Computed values

| Formula | Symmetry | System | Theory | Volume [Å^3/atom] | observed |
|---|---|---|---|---|---|
| ordered Hg₀.₈Zn₀.₂Se₀.₄Te₀.₆ | R3m, no. 160 | - | PET-OMat-S (machine-learned potential) | 33.0 | - |
| ordered Sr₀.₅Ca₀.₅S | R3̄m, no. 166 | +1% biaxial strain in the (10-10) plane | AM05 | 25.2 | - |
| Ti₆GaSi (titanium gallium silicide) | Pm3̄, no. 200 | - | PET-OMat-S (machine-learned potential) | 15.9 | - |
| MgSO₄ | Pmn2₁, no. 31 | - | DFT-PBEsol | 10.7 | MgSO4 (Pnma): volume 11.35 Å³/atom (diffraction) |
| Ga₄InAlP₄Sb₂ | C2, no. 5 | - | DFT (r2SCAN) | 23.8 | - |
| Ba₂Au intermetallic | I4/mmm, no. 139 | - | DFT-PBEsol | 38.9 | - |
| Ni₂CuIn intermetallic | P4/mmm, no. 123 | - | OFR2 | 12.8 | - |
| D022 Al₃Nb | - | -1.6% biaxial strain in the (110) plane | SCAN+rVV10 | 15.2 | - |
| K₂SCl₄Br₂ | I4/m, no. 87 | - | DFT-PBEsol | 26.6 | - |
| TaCuGaAl | Pmmm | - | hybrid DFT (HSE06) | 14.7 | - |
| ordered Ge₀.₄₃₇₅Sn₀.₅₆₂₅ | P3m1, no. 156 | - | PET-OMat-S (machine-learned potential) | 30.9 | - |
| ordered Mg₀.₂Cd₀.₈Se₀.₄Te₀.₆ | R3m, no. 160 | at 4 GPa | DFT (r2SCAN) | 29.9 | - |